monoclinic Nb2Se6Sr (space group C2/m)
functional: r2SCAN
Se-site bond distance averaged over the first neighbor shell: 2.546 Å

trigonal Al2InN3 (space group P-3m1), ε_[1-100] = +1%, uniaxial
functional: r2SCAN
lowest q = 0 optical phonon frequency ν_opt (minus sign if imaginary): 157.8 cm-1
mean κ_lat (T = 300 K): 14.19 W/mK
in-plane (⊥ c) lattice thermal conductivity at 300 K: 14.96 W/mK
lattice contribution to the c-axis thermal conductivity at 300 K: 12.65 W/mK
mean phonon thermal conductivity κph at 300 K, excluding phonon-isotope scattering: 14.20 W/mK

monoclinic Cs2MoO2S2 (space group C2/c), (001) plane strained biaxially by -1.2%
functional: PBEsol
remark: without LO-TO splitting
highest phonon wavenumber at q = 0 (without LO–TO splitting): 871 cm-1

Rh5Co (space group P4/mmm)
functional: vdW-DF2
density of states within about 0.4 eV of the Fermi energy: 1.407 states/eV per atom
maximum local spin moment: 1.540 μB

tetragonal CrNb5 (space group P4/mmm)
functional: HSE06
density of states within about 0.2 eV of the Fermi energy: 0.982 states/eV per atom

Ag2RhCu (space group P4mm), on the lattice of Ir2RhCu
functional: TPSS
calculated bandgap: 0.00 eV

rhombohedral B2HfO6Pb (space group R-3)
functional: r2SCAN
direction-averaged hole mass mh (harmonic mean): 1.681 m0

MoN (space group P63/mmc), at 3 GPa
functional: TPSS
density of states within about 0.2 eV of the Fermi energy: 0.378 states/eV per atom

β-molybdenum disilicide, shear strain of +5.4% between the [1-100] and [0001] directions
functional: r2SCAN
strain energy Es: 18.94 meV/atom
shear stress: 8.437 GPa

monoclinic CaLa2O6Ti (space group C2/m)
functional: PBEsol+U
calculated bandgap: 3.32 eV

tetragonal CHf2 (space group P4_2/mnm)
functional: MVS
calculated bandgap: 0.00 eV

tetragonal AgInSe4Zn2 (space group I-42m), (001) plane strained biaxially by -3%
functional: SCAN0
calculated bandgap: 2.36 eV

Sr2ZnNi3Si4N2 (space group C222)
functional: PBEsol+DMFT
largest persistent d-electron local moment in the paramagnet: 0.065 μB
max. instantaneous d moment: 0.970 μB
quasiparticle mass renormalization: 1.126

rhombohedral AlInSb2 (space group R3m), (0001) plane strained biaxially by -1.5%
functional: PET-OMAD-S (machine-learned potential)
V/N: 31.1 Å³/atom

rhombohedral Al5P4Sb (space group R3m)
functional: GFN1-xTB (tight binding)
remark: without LO-TO splitting
highest phonon wavenumber at q = 0 (without LO–TO splitting): 460 cm-1

tetragonal LiNa3O2 (space group P-4m2)
functional: PBEsol
remark: doubtful
direction-averaged hole mass mh (harmonic mean): 1.459 m0

tetragonal Bi3In5P2 (space group I-4m2)
functional: HISS
density of states within about 0.2 eV of the Fermi energy: 0.028 states/eV per atom

L12 TaCo3 (space group Pm-3m), +2.4% biaxial strain in the (111) plane
functional: mBEEF
V/N: 11.8 Å³/atom
experiment: unstrained TaCo3 (Pm-3m): volume = 12.36 Å³/atom (diffraction)

trigonal Al3CoRu2 (space group P-3m1)
functional: v2-sregTM
density of states within about 0.2 eV of the Fermi energy: 0.658 states/eV per atom

trigonal CdSe3Te3Zn5 (space group P3m1)
functional: PET-OMAD-S (machine-learned potential)
lowest q = 0 optical phonon frequency ν_opt (minus sign if imaginary): 23.49 cm-1
mean κ_lat (T = 300 K): 3.063 W/mK
in-plane (⊥ c) lattice thermal conductivity at 300 K: 3.619 W/mK
lattice contribution to the c-axis thermal conductivity at 300 K: 1.952 W/mK
mean phonon thermal conductivity κph at 300 K, excluding phonon-isotope scattering: 3.141 W/mK

rhombohedral ClCsF6 (space group R-3m), ε_[11-20] = -2%, uniaxial
functional: r2SCAN
remark: doubtful: two programs disagree under PBEsol
V/N: 17.8 Å³/atom

trigonal Cl2Sr2Te (space group P-3m1)
functional: HSE06+D3(BJ)
highest Γ-point phonon frequency of the simulation cell: 201.4 cm-1

tetragonal Se2V3 (space group I4/mmm)
functional: PBEsol+DMFT
largest persistent d-electron local moment in the paramagnet: 0.247 μB
max. instantaneous d moment: 1.900 μB
quasiparticle mass renormalization: 1.298

trigonal C4SiTa2V (space group P3m1), at the lattice parameters of Ta2NbSiC4
functional: SCAN
calculated bandgap: 0.00 eV

hexagonal As4Ge3 (space group P6_3/m)
functional: SCAN
density of states within about 0.4 eV of the Fermi energy: 0.217 states/eV per atom

B4 zinc oxide, ε_[11-20] = +1%, uniaxial
functional: PBEsol
V/N: 11.8 Å³/atom
experiment: unstrained ZnO (P63mc): volume = 11.90 Å³/atom (298 K, diffraction)

tetragonal I5PRb2 (space group I4mm)
functional: BLYP+D3(BJ)
electron effective mass: 0.46 m0

trigonal Ca2SrTe3 (space group P-3m1)
functional: LDA
direction-averaged hole mass mh (harmonic mean): 0.299 m0
arithmetic mean of the Voigt and Reuss shear moduli: 26.04 GPa
VRH Young's modulus: 64.99 GPa
elastic stiffness coefficient c11: 75.39 GPa
elastic stiffness coefficient c12: 22.30 GPa

rhombohedral CdMgS2 (space group R3m), (0001) plane strained biaxially by +1.5%
functional: PBEsol
V/N: 24.0 Å³/atom

orthorhombic Al5AsSb4 (space group Imm2), at a pressure of 2 GPa
functional: r2SCAN
lowest q = 0 optical phonon frequency ν_opt (minus sign if imaginary): 57.80 cm-1
mean κ_lat (T = 300 K): 35.95 W/mK
mean phonon thermal conductivity κph at 300 K, excluding phonon-isotope scattering: 36.67 W/mK

tetragonal HfHgPd (space group P4/nmm)
functional: SevenNet-l3i5 (machine-learned potential)
arithmetic mean of the Voigt and Reuss shear moduli: 20.67 GPa
VRH Young's modulus: 56.88 GPa
elastic stiffness coefficient c11: 114.8 GPa
elastic stiffness coefficient c12: 81.00 GPa
elastic stiffness coefficient c13: 55.42 GPa
elastic stiffness coefficient c33: 91.21 GPa

rhombohedral Cd5S3SeTe (space group R3m)
functional: Stillinger-Weber (force field)
arithmetic mean of the Voigt and Reuss shear moduli: 32.40 GPa
VRH Young's modulus: 81.32 GPa
elastic stiffness coefficient c11: 99.20 GPa
elastic stiffness coefficient c12: 34.41 GPa
elastic stiffness coefficient c13: 31.13 GPa
elastic stiffness coefficient c33: 106.3 GPa